Simulation summary

With PBE0, we obtain for K8Li8Pb7GeF48 in #149 a total magnetic moment per atom of 0.00 μB/atom.

Experiment gives Mo3B2 (P4/mbm) a density of 9.07 g/cm³ (tetragonal, theoretical density). Calculations on Mo3B2 in #127 with r2SCAN yield a crystallographic density Dx of 9.04 g/cm³, an energy relative to the most stable decomposition products of 19 meV per atom, an E_coh per atom of 6.24 eV per atom and a D(EF) of 0.47 per eV per atom.

Calculations on HfTeSe in #11 with r2SCAN+rVV10 yield a volume per atom of 28.6 Å^3/atom.

Calculations on the (10-11) surface of Rh3Se8 in #148 with RPBE yield an OH adsorption energy (RPBE) of 0.63 eV, an OOH adsorption energy (RPBE) of 3.73 eV and an E_ads(OH) − E_ads(OOH) (RPBE) of -3.102 eV.

With r2SCAN, we obtain for the (010) surface of MgZr6N in #2 a r2SCAN molecular adsorption energy of H2O of -1.03 eV.

Calculations on YCuTe2 in #156 with r2SCAN+rVV10 yield a formation energy per atom of -1.05 eV per atom.

In experiments on Zn2SnO4 (inverse cubic spinel, Fd-3m), the bulk modulus is 150 GPa (300 K, high-pressure synchrotron powder XRD). With r2SCAN, Reuss's bound at 300 K, we obtain for inverse spinel Zn2SnO4 in #91 a bulk modulus in the Reuss approximation at T = 300 K from the r2SCAN meta-GGA of 158.0 GPa.

Calculations on the (112) surface of Bi2O2Te in #139 with r2SCAN+rVV10 yield an ionization potential (IP) of 4.75 eV.

With r2SCAN, we obtain for NaCdGe in #14 a total magnetic moment per atom of 0.00 μB/atom.

With r2SCAN, we obtain for the (20-23) surface of Ta2V3Si in #194 a γ_surf of 2.85 J m-2.

Calculations on ordered Sn0.5Si0.5O2 in #63 with r2SCAN yield a volume per atom of 11.8 Å^3/atom.

Calculations on Ni_i in WCo7 in #187 with r2SCAN (remark: with one Co atom pushed out of its site, with the framework broken) yield an interstitial nickel binding energy of -2.62 eV.

With r2SCAN, we obtain for the (11-21) surface of Ca3Ga3NbSi2O14 in #150 a γ_surf of 1.12 J m-2.

Calculations on the (100) surface of Ti6Ir7Ga16 in #225 with r2SCAN yield a work function of 4.57 eV.

Calculations on the (11-21) surface of Co6Si2B in #189 with r2SCAN (remark: on the CoB side of (11−21), O next to Co, H to B and Co) yield a r2SCAN activation energy for dissociation of adsorbed H2O of 0.78 eV, a r2SCAN activation energy for H2O dissociation from the gas phase of 0.18 eV and a transition-state energy ETS for dissociative adsorption of H2O (r²SCAN) of 0.181 eV.

Calculations on Al7CrRu8O32 in #2 with r2SCAN (remark: the magnetic order is undecided) yield a maximum on-site magnetic moment of 1.77 μB, a μ0M of 0.00 T and a lowest energy among non-FM spin configurations, referenced to FM of -139 meV per magnetic atom.

Calculations on Pt5TlSi in #123 with r2SCAN yield a rigidity modulus of 61 GPa and a modulus of elasticity of 166 GPa.

Experiment gives AgZn (Pm-3m) a formation enthalpy of -6.27 kJ/mol (β-brass (B2), 298 K). Calculations on β′-AgZn in Pm-3m with revTPSS yield a formation energy per atom of -0.07 eV per atom.

Calculations on Pd3Au13 in C2/m with r2SCAN yield a formation energy per atom of -0.07 eV per atom.

With HSE06, we obtain for alpha-LiAlH4 in #14 a total magnetic moment per atom of 0.00 μB/atom.

With r2SCAN+rVV10, we obtain for the (130) surface of BaCuScS3 in #63 an ionization potential (IP) of 4.06 eV.

With r2SCAN, against HSE06's band edges, we obtain for Na on Zn's site in Zn4V2O9 in P21 an energy of the defect's acceptor level (E_VBM = 0) of 0.82 eV, an ionization energy of the deepest defect level, measured from the nearer band edge of 0.82 eV, a peak emission energy Eem of the defect of 2.15 eV and a classical barrier for nonradiative carrier capture of 1.13 eV.

With r2SCAN+D4, we obtain for the (100) surface of AgCdBr3 in #4 a γ_surf of 0.17 J m-2.

With r2SCAN, we obtain for Zn3Te2Se in #9 a K0 of 54 GPa.